IrGe (space group Pnma, no. 62)
functional: vdW-DF-cx
atomic volume: 16 Å³ per atom
experiment: volume 15.37 Å³/atom (diffraction)

orthorhombic PbHfO3 (space group Pbam, no. 55)
functional: r²SCAN+D3
elastic stiffness c33: 268 GPa
elastic stiffness c44: 78.7 GPa
elastic stiffness c66: 88.0 GPa

AsSeI (space group P21/c, no. 14)
functional: revPBE
remark: it relaxed far from the starting structure
length of lattice vector a: 12.792 angstrom
b-axis lattice constant: 5.052 angstrom
cell length c: 17.529 angstrom
beta: 139.34 °

zinc-blende AlP
functional: PBEsol
atomic volume: 20 Å³ per atom

A15 V3Ge
functional: rVV10
length of lattice vector a: 4.781 angstrom
experiment: a = 4.769 Å (beta-W type (A15), X-ray diffraction)

NaBa2Cu3S5 (space group C2/m)
functional: LAK
formation energy per atom: -1.2 eV/atom

Sc3CrO6 (space group R-3, no. 148)
functional: HSE06
spin contribution to the Cr magnetic moment: 2.47 μB

Ni3Ti-type TiPd3
functional: revPBE+D3
formation energy per atom: -0.7 eV/atom
experiment: formation enthalpy -260 kJ/mol

spinel CoCr2O4 (space group Fd-3m)
functional: vdW-DF3-opt2
atomic volume: 10 Å³ per atom
experiment: volume 10.34 Å³/atom (diffraction)

Ti2SnC MAX phase (space group P63/mmc, no. 194)
functional: rev-vdW-DF2
orientation-averaged shear modulus G: 96.6 GPa
Young's modulus (isotropic average): 236 GPa
aggregate Poisson's ratio: 0.224
elastic stiffness c11: 270 GPa
elastic stiffness c12: 85.3 GPa
elastic stiffness c13: 76.2 GPa
experiment: shear modulus 83.9 GPa, Young's modulus 207.4 GPa, Poisson's ratio 0.24

hcp Re
functional: revPBE
v_L: 5.35 km/s
shear wave velocity: 2.88 km/s
T_D: 387 K
experiment: longitudinal speed of sound 5.3 km/s (polycrystal), transverse speed of sound 2930 m/s, or 2.93 km/s (hcp), Debye temperature 430 K (compiled low-temperature limit)

post-perovskite CaPtO3
functional: r²SCAN0
B_0: 186 GPa

rutile NiF2 (space group P42/mnm)
functional: AM05
length of lattice vector a: 4.654 angstrom
cell length c: 3.045 angstrom
experiment: a = 4.65, c = 3.083 Å (rutile)

carobbiite (KF), structure relaxed at the r²SCAN level
functional: an optimally tuned hybrid
calculated E_g (direct): 11.69 eV
experiment: band gap 11.0 eV (rock-salt, approximate)

RbFeMo2O8 (space group P-3m1, no. 164)
functional: optB88-vdW
spin contribution to the Fe magnetic moment: 3.77 μB
experiment: RbFeMo2O8 (P-3): ordered moment 3.9 μB (for Fe, 2 K, neutron diffraction)

orthorhombic AgNbO3 (space group Pbcm, no. 57)
functional: PBE0
length of lattice vector a: 5.582 angstrom
b-axis lattice constant: 5.650 angstrom
cell length c: 15.543 angstrom
experiment: a = 5.547, b = 5.604, c = 15.642 Å (polycrystal, 295 K, on the paper's own axes)

AuI (space group P42/ncm, no. 138)
functional: r²SCAN+D3
formation energy per atom: 0.0 eV/atom
experiment: formation enthalpy 0 eV/atom (powder, 298.15 K, evaluated thermochemical table)

thio-LISICON Li4GeS4
functional: rVV10
length of lattice vector a: 14.042 angstrom
b-axis lattice constant: 7.737 angstrom
cell length c: 6.199 angstrom
experiment: a = 14.034, b = 7.755, c = 6.15 Å (diffraction, on the paper's own axes)

O3-LiVO2
functional: BLYP
atomic volume: 9 Å³ per atom

chalcopyrite CuInSe2
functional: r²SCAN0
elastic stiffness c33: 83.3 GPa
elastic stiffness c44: 35.0 GPa
elastic stiffness c66: 34.3 GPa

Ag2MoI4O14 (space group C2/c), on the r2SCAN structure
functional: r²SCAN with independent particles and HSE06's gap, where absorption reaches 1 per μm
remark: by direct transitions alone, 0.16 eV above the indirect gap
calculated optical gap: 3.36 eV

LiN3 (space group C2/m)
functional: SCAN
length of lattice vector a: 5.513 angstrom
b-axis lattice constant: 3.286 angstrom
cell length c: 4.825 angstrom
beta: 104.59 °
experiment: a = 5.627, b = 3.319, c = 4.979 Å (on the paper's own axes)

B1 NaI
functional: BLYP
ε(0): 11
experiment: static permittivity 7.28 (NaCl type)

MnP-type NiSi (space group Pnma, no. 62)
functional: r²SCANh
atomic volume: 12 Å³ per atom
experiment: volume 12.10 Å³/atom (diffraction)

LaOBr (space group P4/nmm, no. 129)
functional: r2SCAN
length of lattice vector a: 4.139 angstrom
experiment: a = 4.145, c = 7.359 Å (PbFCl type)

spinel CdCr2Se4 (space group Fd-3m)
functional: optB88-vdW
total magnetic moment per atom: 0.9 Bohr magnetons per atom
experiment: saturation moment per atom 0.8571 μB (powder, SQUID magnetometry at low temperature)

LuMnO3 (space group P63cm)
functional: BEEF-vdW
length of lattice vector a: 6.100 angstrom
cell length c: 11.508 angstrom
experiment: a = 6.048, c = 11.383 Å (hexagonal, 298 K, synchrotron powder XRD)

δ-YH2 (space group Fm-3m)
functional: PBE0
formation energy per atom: -0.8 eV/atom
experiment: formation enthalpy -225 kJ/mol

Bi4Ge3O12 (space group I-43d, no. 220)
functional: B3LYP
B_0: 44 GPa

ErBiW2O9 (space group Pnma, no. 62), structure relaxed at the r²SCAN level
functional: HSE06
remark: 4f levels left out
calculated E_g (direct): 4.36 eV

beta-Mg2Si
functional: B3LYP
electronic part of the relative permittivity (ε_el): 12.6
experiment: electronic permittivity 13.3

PbFeO(BO3) (space group Pnma, no. 62)
functional: r²SCAN+U
atomic volume: 13 Å³ per atom
experiment: volume 12.43 Å³/atom (diffraction)